{"formula": "Hf3SeS5", "sg": "P31m", "xc": "rev-vdW-DF2", "average volume per atom [Å^3/atom]": 22.1}
{"formula": "ordered Hf0.25Ti0.75Si", "sg": "Pm", "case": "Ge incorporated on the Si sublattice (Ge_Si) (site 4 of 4), 25% Ge", "xc": "DFT (PBE)", "lattice constant a [Å]": 5.118, "cell parameter along the b axis [Å]": 3.707, "cell parameter along the c axis [Å]": 6.699, "mean distance between the dopant and its 9 nearest neighbours [Å]": 2.663, "relative change in volume per atom [%]": 2.025}
{"formula": "L12 PtAu3", "sg": "Pm-3m", "xc": "PW91", "average volume per atom [Å^3/atom]": 17.6}
{"formula": "AlAs", "case": "(110) slab, 10.0 Å film", "xc": "HSEsol", "E_vac − E_VBM [eV]": 5.85, "experimental value": "AlAs (F-43m): ionisation energy = 6 eV"}
{"formula": "Sb2Te2Se", "case": "freestanding sheet", "xc": "DFT (PBE)", "remark": "doubtful", "E_vac − E_VBM [eV]": 5.02}
{"formula": "ZrSnS4", "sg": "P-3m1", "case": "neutral Zr interstitial, 24-atom cell, from the pure elements", "xc": "PBE+D3(BJ)", "defect formation energy [eV]": -2.36}
{"formula": "CuNi2Co", "sg": "Pmm2", "case": "(110) slab, 6.0 Å film", "xc": "WC", "net magnetic moment μ [μ_B/atom]": 0.77}
{"formula": "θ-Al2O3", "sg": "C2/m", "case": "(100) slab, 11.5 Å film", "xc": "PBE+D3", "remark": "doubtful: it includes the strain energy of another functional's geometry", "surface energy per unit area [J/m2]": 0.88, "experimental value": "Al2O3 (phase not stated): mean surface energy = 0.905 J/m² (face)"}
{"formula": "Al3P2As", "sg": "Imm2", "xc": "DFT (PBEsol)", "computed bandgap energy [eV]": 1.34}
{"formula": "Sc2Ge2Te5", "sg": "P-3m1", "case": "I substituting for Te (next to 3 Sc), 1 in 20", "xc": "DFT-LDA", "remark": "doubtful: it includes the strain energy of another functional's geometry", "energy of substitution [eV]": -0.53}
{"formula": "Bi2OS2", "sg": "P4/nmm", "case": "sheet, 1 layer", "xc": "PBE+D3", "computed minimum direct band gap [eV]": 0.994, "experimental value": "Bi2OS2 (P4/nmm): optical gap = 0.99 eV (from a Tauc plot that assumes a direct transition, at an unstated temperature, by diffuse reflectance, on a powder)"}
{"formula": "β-GaSe", "sg": "P63/mmc", "case": "sheet, 1 layer", "xc": "HSE06@PBE", "computed minimum direct band gap [eV]": 2.996, "experimental value": "bulk GaSe (P63/mmc): smallest direct gap = 1.97 eV (powder, diffuse reflectance)"}
{"formula": "HfO2", "case": "slab cut parallel to the (001) plane, about 8 Å thick, with Ta for the outermost Hf", "xc": "DFT (PBEsol)", "computed minimum direct band gap [eV]": 0.666}
{"formula": "Ni2LuB2C", "sg": "I4/mmm", "xc": "DFT (PBEsol)", "average volume per atom [Å^3/atom]": 10.3}
{"formula": "GeSi2", "sg": "C2/m", "case": "(100) surface, 11.8 Å film, hydrogen-capped", "xc": "SevenNet-0 (machine-learned potential)", "surface formation energy with respect to the bulk and H2 molecules [J/m2]": 0.130}
{"formula": "Si3GeSn2", "sg": "Cm", "xc": "PET-OMAD-S (machine-learned potential)", "VRH shear modulus G [GPa]": 28.04, "isotropic Young's modulus in the Voigt–Reuss–Hill (VRH) scheme [GPa]": 73.35, "Poisson's ratio from the Hill-averaged bulk and shear moduli": 0.308, "empirically predicted hardness HV [GPa]": 4.235, "vL (polycrystal) [km s⁻¹]": 4.768, "speed of sound (shear waves, polycrystal) [km s⁻¹]": 2.513}
{"formula": "Co3Si", "sg": "P63/mmc", "case": "(0001) surface, 7.8 Å film", "xc": "DFT (PBEsol)", "surface energy per unit area [J/m2]": 2.58}
{"formula": "β-Si3N4", "sg": "P63/m", "case": "(0001) surface, 5.8 Å film", "xc": "DFT (PBEsol)", "mean distance to the closest neighbouring atom [Å]": 1.670, "vertical distance between the film's topmost and bottommost nuclei [Å]": 4.860, "minimum distance between any two atoms [Å]": 1.619}
{"formula": "ordered Sn0.5Si0.5O2", "sg": "C2", "case": "(100) slab, 5.0 Å film", "xc": "DFT (PBE)", "work function φ [eV]": 7.14}
{"formula": "α-Ga4GeO8", "sg": "C2/m", "case": "Pb substituting for Ga (6-fold site), 25% Pb", "xc": "r2SCAN meta-GGA", "computed maximum bandgap in the neighbourhood of the Fermi energy [eV]": 1.999, "computed HOMO-LUMO gap [eV]": 0.000}
{"formula": "double perovskite RuCoLa2O6", "case": "(010) slab, 8.6 Å film", "xc": "DFT (PBE)", "surface energy per unit area [J/m2]": 1.06}
{"formula": "Ag3Mg", "sg": "I4/mmm", "case": "(100) slab, 6.1 Å film", "xc": "PW91", "computed bandgap energy [eV]": 0.00}
{"formula": "ordered HgS0.5Se0.5", "sg": "P3m1", "case": "Br incorporated on the S sublattice (Br_S) (site 1 of 2), 1 in 8", "xc": "MACE-MPA-0 (machine-learned potential)", "energy of substitution [eV]": -0.62}
{"formula": "NbSeTe", "sg": "P63mc", "case": "freestanding sheet, 5 layers", "xc": "DFT (PBE)", "near-Fermi-level density of states (DOS, window half-width ≈ 0.2 eV) [states/eV per atom]": 1.006}